Within HSE06, Y₃AgAl₃Ge₂ (space group P6̄2m) is found to have a V/N of 20.4 Å³ per atom.
cubic antiperovskite Ba₃SnO was studied in AM05, where its V/N equals 32.1 Å³ per atom. In the lab, it shows a volume of 32.34 Å³/atom (diffraction).
Within optPBE-vdW, Ag₃Pt₄Zn (space group I4/mmm) is found to have a V/N of 16.3 Å³ per atom.
L12 Mn₃Ge (space group Pm3̄m) (+1% (001) biaxial strain) was studied in optB86b-vdW, where its V/N equals 11.9 Å³ per atom.
NbCoMo4 (space group Cmmm) was studied in PBEsol, where its V/N equals 14.9 Å³ per atom.
Within PET-OMAD-S (machine-learned potential), LaScPt₂Zn (space group I4̄m2) (-1.5% (001) biaxial strain) is found to have a V/N of 20.1 Å³ per atom.
KCdSbBrCl₅ (space group P1) was studied in HSE06, where its V/N equals 32.6 Å³ per atom.
Within PBEsol, SnGeSSe (space group R3m) (+3% biaxial strain in the (0001) plane) is found to have a V/N of 23.3 Å³ per atom.
Within r2SCAN, Sr₂ZnGa₃ (space group Pmm2) is found to have a V/N of 25.7 Å³ per atom.
Within MACE-MPA-0 (machine-learned potential), Ti₂InC MAX phase is found to have a V/N of 15.3 Å³ per atom.
Ge₅SSeTe₃ (space group Cm) (-1% (001) biaxial strain) was studied in PBEsol, where its V/N equals 23.7 Å³ per atom.
ZnHg4SSe4 (space group Imm2) was studied in PBEsol, where its V/N equals 26.7 Å³ per atom.